Computed values

Formula, Symmetry, Case, experiment, Theory, Maximum atom-resolved spin moment [μB]
Mn5O8, C2/m, -, "ordered moment = 3.8 μB (for Mn, 9 K, neutron powder diffraction)", DFT (PBE), 3.574
GdInN2(11-20) surface, R-3m, 3.5 Å slab, -, HSE06+D3(BJ), 6.868